Computed values

Compound, Symmetry, Method, Volume at 300 K with vibrations by r2SCAN [Å³ per atom], expt.
NbCuSi, P4/nmm, "r2SCAN, at 300 K with vibrations", 14.06, -
Na2PtCuAl4Ge2, I4/mmm, "r2SCAN, at 300 K with vibrations", 18.29, -
Mn4GaSe8, F-43m, "r2SCAN, at 300 K with vibrations", 22.44, -
alabandite (manganous sulfide), -, "r2SCAN, at 300 K with vibrations", 17.52, volume 17.82 Å³/atom (diffraction)
Hf11Au6N6, Pmmn, "r2SCAN, at 300 K with vibrations", 15.40, -
B33 titanium nickelide, -, "r2SCAN, at 300 K with vibrations", 13.66, TiNi (P21/m): volume 13.69 Å³/atom (diffraction)
magnesium molybdate, P-1, "r2SCAN, at 300 K with vibrations", 13.26, "MgMoO4 (C2/m): volume 13.23 Å³/atom (293 K, diffraction)"
CsAsS3, C2/m, "r2SCAN+rVV10, at 300 K with vibrations", 31.81, -
LiRhAl2, Cmcm, "r2SCAN, at 300 K with vibrations", 13.72, LiRhAl2 (Fm-3m): volume 13.35 Å³/atom (diffraction)
Ti2Cd2B3, P-3m1, "r2SCAN+rVV10, at 300 K with vibrations", 12.65, -
pentavanadium octasulfide, C2/m, "r2SCAN, at 300 K with vibrations", 19.42, -
Ca2PbZrO6, P-1, "r2SCAN, at 300 K with vibrations", 14.22, -